First-principles data

rocksalt HfB by PBEsol -> theoretical bandgap 0.00 eV [observed: band gap 0 eV (cubic, a metal, no gap)]
coesite (SiO2), biaxially strained by -4.5% in the (001) plane, cell otherwise fixed by AM05 -> theoretical bandgap 6.25 eV [observed: unstrained SiO2 (α-quartz, P3121): band gap 8.9 eV]
Ti2MoN3 (P-3m1), at 20 GPa by PBE -> theoretical bandgap 0.00 eV
CuAu-ordered GaAlN2, +3% uniaxial deformation along [001] by WC -> theoretical bandgap 2.45 eV
BiAlTa2Se8 (P2, No. 3) by PBE+D3(BJ) -> theoretical bandgap 0.00 eV
InF3 (R-3c, No. 167) by HSE06@PBE -> theoretical bandgap 6.30 eV [observed: band gap 8.2 eV]
tetragonal NaAlH4 by GW (G0W0@PBE) -> theoretical bandgap 6.85 eV
Sn7Si5 (P3m1), -1% biaxial strain in the (0001) plane by PBEsol -> theoretical bandgap 0.00 eV
YTaO4 (P-4m2, No. 115), at a pressure of 2 GPa by GW (G0W0@LDA) -> theoretical bandgap 4.01 eV [observed: YTaO4 (phase not stated) at ambient pressure: optical gap 5.1 eV (absorbance spectrum)]
MgZnO2 (P3m1, No. 156), P3m1 site ordering, fraction of unlike pairs = 17% by PBE -> theoretical bandgap 1.40 eV [observed: Mg0.5Zn0.5O (alloy): band gap 4.5 eV (film)]
TiIrO4 (Pmmm, No. 47) by PBE -> theoretical bandgap 0.00 eV
WMoS2Te2 (P-6m2, No. 187), +0.5% uniaxial deformation along [0001] by r2SCAN -> theoretical bandgap 0.00 eV
Gd2O2Te (I4/mmm), on the lattice of La2O2Te by PBEsol -> theoretical bandgap 0.59 eV
HfNbTi2O8 (Pmmm, No. 47), ε_biax = +2% in the (100) plane by r2SCAN -> theoretical bandgap 0.00 eV
LaScO3 (P3m1, No. 156), keeping the LaYO3 lattice by GW (G0W0@PBE) -> theoretical bandgap 5.12 eV [observed: unstrained LaScO3 (Pnma): band gap 6.0 eV (onset of optical conductivity)]
δ′-Ti2N, biaxially strained by -1.5% in the (100) plane, cell otherwise fixed by r2SCAN -> theoretical bandgap 0.00 eV